- Sn2O (P-1): r²SCAN+rVV10 volume per atom 24.3 Å^3/atom
- alpha-MnTe (P63/mmc): PBEsol with ACBN0's U's mean Hubbard parameter U for the p states of the most electronegative anion (ACBN0) 3.2 eV
- Co3NiSn2 (P-3m1): r2SCAN meta-GGA volume per atom 13.9 Å^3/atom
- Y2CuHfO6 (Pbcn): r2SCAN meta-GGA volume per atom 12.2 Å^3/atom
- calcium metavanadate (C2/m): r²SCAN+rVV10 bulk modulus B0 91 GPa
- Ta2Mn3Co (R-3m): r2SCAN meta-GGA volume per atom 13.7 Å^3/atom
- KMoO2(PO4) (Fddd): r²SCAN+rVV10 G 22 GPa, Young's modulus (Y) 56 GPa
- Ru3P4 (P21/m): r²SCAN+rVV10 volume per atom 14.3 Å^3/atom
- BiScIrO6 (R3), (11-20) surface: r2SCAN meta-GGA surface energy γ 0.85 J/m^2
- YAlB4 (041) (Pbam): r2SCAN meta-GGA surface energy γ 1.97 J/m^2
- CoPd17Si9 (Amm2): r2SCAN meta-GGA formation enthalpy -0.64 eV atom⁻¹
- Ti5Fe3C (P4/mmm): DFT (PBEsol) formation enthalpy -0.49 eV atom⁻¹
- rock-salt lead selenide (Fm-3m): r2SCAN meta-GGA volume per atom 29.5 Å^3/atom; vs experiment: volume = 28.45 Å³/atom (120 K, diffraction)
- Ag(BF4)F (P4/n): r²SCAN+rVV10 formation enthalpy -2.34 eV atom⁻¹
- MgCoCu (Imma): r2SCAN meta-GGA formation enthalpy 0.03 eV atom⁻¹
- ZnRh2SnO6 (C2/m): r²SCAN+rVV10 density 6.75 g/cm3, energy relative to competing phases 93 meV atom⁻¹, cohesive energy 4.71 eV atom⁻¹
- BVO (Cc): r2SCAN meta-GGA density 6.97 g/cm3, energy relative to competing phases 78 meV atom⁻¹, cohesive energy 5.09 eV atom⁻¹; vs experiment: BiVO4 (pucherite, Pbcn): density = 6.63 g/cm³ (calculated from unit cell, X-ray)
- LaBiO2 (R-3m): r²SCAN+rVV10 net magnetization 0.00 Bohr magnetons per atom
- Mn4Ir2PtGa (Imm2): r2SCAN meta-GGA formation enthalpy -0.43 eV atom⁻¹
- MnCo (P4/nmm): r2SCAN meta-GGA stabilisation energy of spiral magnetic order with respect to the lowest-energy collinear order 0.0 meV per magnetic atom, twist rate of the spin spiral 0 ° per nm, canting angle from collinear alignment of the spin spiral's closest spins that rotate relative to each other 0.00 degrees, fraction of the spin-twist energy cost canceled by competing exchange interactions 15 %
- NiSiO4 (P1): r²SCAN+U density 3.45 g/cm3, energy relative to competing phases 17 meV atom⁻¹, density of states at the Fermi level 0.06 per eV per atom
- TiTaN (P3m1): r2SCAN meta-GGA density 10.52 g/cm3, energy relative to competing phases 42 meV atom⁻¹, cohesive energy 7.08 eV atom⁻¹, density of states at the Fermi level 0.26 per eV per atom
- Ca3MgTcO6 (R-3c): r2SCAN meta-GGA volume per atom 12.2 Å^3/atom
- Cd5Te4Se (P3m1): r²SCAN+rVV10 formation enthalpy -0.55 eV atom⁻¹
- Cu3NiO5 (P-1): r²SCAN+U maximum local moment m_max 1.61 Bohr magnetons, μ_0M_s 0.00 T, FM stabilisation energy against the most favourable competing order -49.3 meV per magnetic atom
- Ag2ZnRuO4 (P2/m): r2SCAN meta-GGA volume per atom 12.8 Å^3/atom
- CoTeO4 (P21/c): r2SCAN meta-GGA net magnetization 0.00 Bohr magnetons per atom
- Cu3Au-type Ni3Pt: r2SCAN meta-GGA density 12.96 g/cm3, energy relative to competing phases -10 meV atom⁻¹, cohesive energy 5.00 eV atom⁻¹, density of states at the Fermi level 1.29 per eV per atom
- BaBi2SnS6 (C2/c): r2SCAN meta-GGA volume per atom 30.7 Å^3/atom
- Ta3CoB4 (Amm2): r2SCAN meta-GGA density 12.85 g/cm3, energy relative to competing phases 79 meV atom⁻¹, cohesive energy 7.35 eV atom⁻¹, density of states at the Fermi level 0.32 per eV per atom
- ScRhSi (Pnma): r2SCAN meta-GGA formation enthalpy -1.17 eV atom⁻¹
- LiNi5CoO8 (Immm): r²SCAN+U G 89 GPa, Young's modulus (Y) 229 GPa